Computed values

[derived from AMSET without the carriers' screening of phonons (r²SCAN's bands fitted to HSE06's, with spin-orbit coupling), and from the phonons' Boltzmann equation (r²SCAN+rVV10)] ZnMg₂Se₂S (space group #36): peak figure of merit with holes at 900 K for the lattice scaled from 300 K = 0.158
[phonons alone in r²SCAN, at 300 K] ZnSc₂Ge₂ (space group #127): mean free path of electrons at 300 K in r2SCAN, with any correction for spin-orbit coupling = 7.5 nm, phonon-limited resistivity at 300 K in r2SCAN, with any correction for spin-orbit coupling = 38.37 μΩ cm
[r2SCAN meta-GGA] IrV₂C (space group #194): volume = 11.4 Å³ per atom
[r2SCAN meta-GGA] Zr2TaC3 (space group C2/m): shear modulus = 200 GPa, Young's modulus = 481 GPa
[r²SCAN+D4] HfS₂Cl₂ (space group #12): shear modulus = 14 GPa, Young's modulus = 36 GPa
[r²SCAN, from the Fermi surface] Ti₂HfSb (space group #63): mean plasma frequency = 3.08 eV
[HSE06 hybrid DFT] Zn₄B₆O₁₂Se (space group #217): theoretical band gap = 6.20 eV; vs measured: band gap 4.42 eV (optical)
[strained cells' levels (r²SCAN, without spin-orbit coupling)] Ag2ZnGeTe4 (space group I-4): electrons' deformation potential = 4.9 eV
[r2SCAN meta-GGA] Ce₁₁O₂₀ (space group #2), (112) slab: work function = 3.70 eV
[r2SCAN meta-GGA] Hf₃Ca₂O₈ (space group #12), (311̄) slab: surface energy = 0.98 J/m²
[linear response in PBEsol] CuPd₂Si₄ (space group #166): electron-phonon coupling λ = 0.90
[HSE06 hybrid DFT] Cu₃Ho₃Sb₄ (space group #220) (remark: 4f levels left out): theoretical band gap = 0.63 eV
[r2SCAN meta-GGA] AlAs: electron-phonon coupling λ with 0.05 holes per atom in r2SCAN = 0.295, logarithmic mean energy of the phonons that couple with 0.05 holes per atom in r2SCAN = 20.6 meV, superconducting temperature by anisotropic theory with 0.05 holes per atom in r2SCAN = 0.0 K, superconducting temperature with 0.05 holes per atom in r2SCAN = 0.0 K
[r2SCAN meta-GGA] Ti₁₁O₁₈ (space group #1), (010) slab: surface energy = 1.19 J/m²
[r²SCAN+rVV10] Ga₇Au₃Ho (space group #167): volume = 17.8 Å³ per atom
[Boltzmann equation in r²SCAN] Nd3BiO4Cl4 (space group Pmm2): share of the lattice thermal conductivity that is tunnelling between modes at 300 K by the Boltzmann equation in r2SCAN = 6.40 %, ratio of the best direction's lattice thermal conductivity to the worst's at 300 K by the Boltzmann equation in r2SCAN = 4.86, lattice thermal conductivity in its worst direction at 300 K by the Boltzmann equation in r2SCAN = 1.22 W/(m K), mean width of the phonons, as a share of their frequency, in r2SCAN at 300 K = 1.8 %, mean lattice thermal conductivity at 300 K by the Boltzmann equation in r2SCAN = 3.79 W/(m K)